Ba3In2O6 (I4/mmm, #139); HSE06; theoretical lowest direct bandgap 2.84 eV; theoretical band-gap energy (incl. SOC) 2.10 eV; vs measured: band gap = 2.8 eV (tetragonal, powder)
BaPb3O4 (P-3m1, #164), (0001) facet; the study of adsorption in HSE06+D4 (starting from r2SCAN+rVV10's structures) (remark: at this coverage); ΔE_ads of H (HSE06-D4) -0.38 eV
CuInSnS4 (P4122); r2SCAN; mean atomic volume 20.8 Å^3/atom
NaLa2Se3 (P-3m1, #164); r2SCAN+rVV10; magnetic moment per atom 0.00 Bohr magnetons per atom
Bi7SnRu16O48 (Cm, #8); r2SCAN; mass per unit volume 7.33 g cm⁻³; E_hull (compound itself excluded from the hull) 47 meV per atom; E_coh 4.73 eV atom⁻¹
Cs4OsO4 (C2/m), (20-1) surface; r2SCAN; *OH adsorption energy ΔE from r2SCAN -0.69 eV; *OOH adsorption energy ΔE from r2SCAN 2.12 eV; adsorption energy of OH relative to that of OOH at the r²SCAN level -2.81 eV
Ag2CdSiTe2Se2 (C2, #5); HSE06; theoretical lowest direct bandgap 1.33 eV
Ge2Ta2O7 (Cmc2_1, #36); HSE06; theoretical lowest direct bandgap 3.58 eV; theoretical band-gap energy (incl. SOC) 3.05 eV; mass per unit volume 7.04 g cm⁻³; E_hull (compound itself excluded from the hull) 157 meV per atom
WMo3 (Fm-3m), (110) surface; r2SCAN; *H2O adsorption energy ΔE from r2SCAN -0.68 eV; *NH3 adsorption energy ΔE from r2SCAN -1.06 eV; adsorption energy of H2O relative to that of NH3 at the r²SCAN level 0.376 eV
Ni2Te (P4/nmm), (102) surface, no spin; r2SCAN+rVV10; electron work function 4.41 eV
PdAl4Si (R-3m, #166), (01-18) facet; r2SCAN; electron work function 4.27 eV
Zr2N2Te (P63/mmc); r2SCAN (remark: another defect is cheaper); formation energy of the most stable exchange antisite pair 9.50 eV
NiSb2O4 (P42/mbc); r2SCAN+U; mass per unit volume 5.75 g cm⁻³; E_hull (compound itself excluded from the hull) -28 meV per atom
Cu2ZnGeTe3S (Cm, #8), (021) facet; r2SCAN+rVV10; E_surf 0.53 J/m²
MgZnSi2P4 (I-4), (110) surface; r2SCAN+rVV10 (remark: from the mean of two faces 0.5 eV apart); semi-local DFT electron affinity (EA) 4.12 eV; semilocal ionisation potential IP = E_vac − E_V 5.65 eV
Zn3AuGaS5 (P1), (03-1) surface; r2SCAN+rVV10 (remark: a learned potential puts a cut that couldn't be used 0.08 J/m² lower); semi-local DFT electron affinity (EA) 4.12 eV; semilocal ionisation potential IP = E_vac − E_V 5.88 eV
ordered In0.75Al0.25P (P-43m, #215); HSEsol; theoretical lowest direct bandgap 2.08 eV; theoretical band-gap energy (incl. SOC) 2.04 eV; mass per unit volume 4.34 g cm⁻³; E_hull (compound itself excluded from the hull) 9 meV per atom; vs measured: In0.75Al0.25P (alloy, P63mc): band gap = 2.05 eV (nanostructure, 300 K, cathodoluminescence)
Pr2HoSi2 (P4/mbm, #127); r2SCAN (remark: 4f moments left out; the magnetic order is undecided); magnetic moment per atom 0.09 Bohr magnetons per atom
Ga3BN4 (Cm); HSE06 with spin-orbit coupling where it matters, over all directions; CBM effective mass 0.31 m_0
MnNi3Ga (Immm); r2SCAN; magnetic moment per atom 0.96 Bohr magnetons per atom
Sr3TeO6 (P2_1/c, #14); derived from HSE06, and from the study of self-trapping (r2SCAN+rVV10, with the carrier's self-interaction removed), with any spin-orbit correction; theoretical bandgap with any SOC correction, minus the depth of the electron polaron level 2.92 eV
Ag8GaAl2 (C2/m), (112) surface; r2SCAN; E_surf 0.89 J/m²
NaYSe2 (R-3m, #166); the study of doping limits (r2SCAN+rVV10, against HSE06's band edges); p-type pinning energy relative to the VBM 0.24 eV; n-type doping limit below the CBM -0.565 eV
ordered CdSe0.2S0.8 (R3m, #160), N substitutional on S; the study of a defect (r2SCAN+rVV10, against HSE06's band edges, with one trapped carrier's self-interaction removed); defect formation energy E_f (E_F at midgap, most favorable chemical potentials) 2.87 eV